Q: What does PBE+D3(BJ) give for monoclinic NbW2S4Se2 (Cm)?
A: The mean atomic volume is 18.4 Å3/atom.

Task: estimate the LDA result for In2GaAlAs4 (Cm).
Answer: mean atomic volume 24.9 Å3/atom

Task: estimate the PBEsol result for wilkmanite (Ni3Se4) (C2/m).
Answer: mean atomic volume 16.0 Å3/atom
In experiments on it, the volume is 16.79 Å³/atom (diffraction).

Task: estimate the MACE-MPA-0+D3(BJ) (machine-learned potential) result for monoclinic ScCu2AlO4 (C2/m).
Answer: mean atomic volume 11.4 Å3/atom

Task: estimate the PET-MAD-S 1.6 (machine-learned potential) result for trigonal Al6P5N (P31m).
Answer: mean atomic volume 18.5 Å3/atom

Q: What does MACE-MPA-0+D3(BJ) (machine-learned potential) give for Ga2TeSe (R3m)?
A: The mean atomic volume is 27.0 Å3/atom.

Q: What does EAM (force field) give for hexagonal AlCu (P-6m2)?
A: The mean atomic volume is 12.8 Å3/atom.
Experiment gives AlCu (C2/m) a volume of 14.03 Å³/atom (diffraction).

Task: estimate the PET-OMAD-S+D3(BJ) (machine-learned potential) result for rhombohedral BiInSe2Te (R3m).
Answer: mean atomic volume 26.4 Å3/atom

Task: estimate the rSCAN result for face-centered cubic Li.
Answer: mean atomic volume 21.1 Å3/atom
As measured, it has a volume of 21.35 Å³/atom (diffraction).

Task: estimate the PBEsol result for tetragonal Li2CuVS4 (P-42m).
Answer: mean atomic volume 23.3 Å3/atom

Task: estimate the r2SCAN+rVV10 result for tetragonal BeCdSn2P4 (I-4).
Answer: mean atomic volume 22.3 Å3/atom

Task: estimate the PBE+D3(BJ) result for monoclinic ordered In0.75Ga0.25Te0.25Se0.75 (Cm).
Answer: mean atomic volume 29.4 Å3/atom

Task: estimate the PET-MAD-S 1.6 (machine-learned potential) result for rhombohedral InGaSbBi (R3m).
Answer: mean atomic volume 33.7 Å3/atom

Task: estimate the LDA result for monoclinic Ni7PtGeSi3 (Pm).
Answer: mean atomic volume 11.1 Å3/atom

Q: What does PBE give for trigonal Ti3CN2 (P-3m1)?
A: The mean atomic volume is 9.8 Å3/atom.

Q: What does PBEsol give for MoSi2-type Ti2Zn (I4/mmm)?
A: The mean atomic volume is 15.7 Å3/atom.

Task: estimate the PBEsol result for cubic ZrTa3C4 (Pm-3m).
Answer: mean atomic volume 11.3 Å3/atom

Q: What does SevenNet-l3i5 (machine-learned potential) give for hexagonal ordered Cs3OI0.5Cl0.5 (P-6m2)?
A: The mean atomic volume is 41.3 Å3/atom.

Task: estimate the SevenNet-0 (machine-learned potential) result for monoclinic La4O4SSe (P2/m).
Answer: mean atomic volume 20.4 Å3/atom

Q: What does PBEsol give for rhombohedral ordered CdGe0.5Si0.5O3 (R3)?
A: The mean atomic volume is 10.9 Å3/atom.

Task: estimate the SevenNet-0 (machine-learned potential) result for triclinic In2ScGaAl4O12 (P1).
Answer: mean atomic volume 11.6 Å3/atom

Task: estimate the PBE result for cubic ScHfCo2 (Fm-3m).
Answer: mean atomic volume 15.5 Å3/atom

Task: estimate the PBE+D3(BJ) result for rhombohedral BiSbTe3 (R3m).
Answer: mean atomic volume 32.5 Å3/atom

Task: estimate the WC result for MgSiO3 (C2/m).
Answer: mean atomic volume 9.3 Å3/atom
Measurements on MgSiO3 (Pbca) find a volume of 10.42 Å³/atom (diffraction).

Q: What does PBEsol give for HgZnTe2 (R3m)?
A: The mean atomic volume is 31.2 Å3/atom.

Q: What does GFN1-xTB (tight binding) give for monoclinic ordered Ga0.8Al0.2As0.4P0.4Sb0.2 (Cm)?
A: The mean atomic volume is 23.7 Å3/atom.

Q: What does MACE-MPA-0 (machine-learned potential) give for rhombohedral TiTaC2 (R-3m)?
A: The mean atomic volume is 10.7 Å3/atom.

Task: estimate the PBE result for tetragonal Cd2ZnSSe2 (I-4m2).
Answer: mean atomic volume 26.3 Å3/atom

Task: estimate the PBEsol result for trigonal ordered In0.5Ga0.5Sb (P3m1).
Answer: mean atomic volume 31.6 Å3/atom

Q: What does PBE give for monoclinic In3Ga3As2Sb4 (Cm)?
A: The mean atomic volume is 30.9 Å3/atom.

Task: estimate the LDA result for Bi3SbS2Te4 (Cm).
Answer: mean atomic volume 29.2 Å3/atom

Q: What does SevenNet-0 (machine-learned potential) give for NiAs-type MnSb?
A: The mean atomic volume is 20.3 Å3/atom.
Experiment gives MnSb (P63/mmc) a volume of 21.57 Å³/atom (diffraction).